Al4GaAs5 (I-4) | GFN1-xTB (tight binding) | bulk modulus: 64 GPa
Ga$_4$NPAs$_2$ (P$\bar{4}$m2) | DFT (PBEsol) | bulk modulus: 88 GPa
MnPd2Sn (Fm-3m) | r2SCAN meta-GGA | bulk modulus: 142 GPa
NbPd$_2$ (Immm) | PET-OMat-S (machine-learned potential) | bulk modulus: 182 GPa
Nb$_3$AlN$_2$ (P6$_3$/mmc) | r2SCAN meta-GGA | bulk modulus: 218 GPa
HfTiZr2Pt2Si6 (Cm) | SevenNet-l3i5 (machine-learned potential) | bulk modulus: 142 GPa
TaCo$_8$ (I4/mmm) | SevenNet-0 (machine-learned potential) | bulk modulus: 186 GPa
Cs$_2$PtIClBr$_2$ (Pm) | DFT (PBEsol) | bulk modulus: 9 GPa
Ga$_3$Al$_5$As$_3$Sb$_5$ (R3m) | DFT (PBEsol) | bulk modulus: 58 GPa
TiZnGa$_2$ (P4/mmm) | DFT (PBEsol) | bulk modulus: 118 GPa
CaF2-type platinum dialuminide | DFT-LDA | bulk modulus: 145 GPa
YPtSn (F$\bar{4}$3m) | DFT-LDA | bulk modulus: 111 GPa
NaGaS$_2$ (I$\bar{4}$2d) | DFT (PBEsol) | bulk modulus: 36 GPa
Ti$_6$C$_2$O (P4$_2$/mnm) | DFT (PBEsol) | bulk modulus: 198 GPa
Hf$_4$AuHgC$_2$ (P$\bar{6}$m2) | MACE-MPA-0 (machine-learned potential) | bulk modulus: 142 GPa
Ag$_4$Cl$_2$IBr (Ama2) | GFN1-xTB (tight binding) | bulk modulus: 38 GPa
UMn$_2$Sn$_2$ (I4/mmm) | DFT (PBEsol) (remark: not the ground state) | bulk modulus: 95 GPa
Ca$_2$Ir$_4$GaSi$_3$ (P$\bar{4}$m2) | SevenNet-l3i5 (machine-learned potential) | bulk modulus: 160 GPa
In$_4$B$_2$P$_3$As$_3$ (P3m1) | PET-OMAD-S (machine-learned potential) | bulk modulus: 69 GPa
TaHf$_2$S$_2$Se$_4$ (Cm) | rVV10 | bulk modulus: 39 GPa
TiVS$_2$Se$_2$ (P$\bar{3}$m1) | r2SCAN+rVV10 | bulk modulus: 40 GPa
chalcopyrite silver indium ditelluride | r2SCAN meta-GGA | bulk modulus: 42 GPa; vs experiment: bulk modulus 34.01 GPa (powder)
Ti$_3$TaTl$_2$C$_2$ (P3m1) | r2SCAN meta-GGA | bulk modulus: 141 GPa
Ba3GaO (Pm-3m) | DFT (PBEsol) | bulk modulus: 37 GPa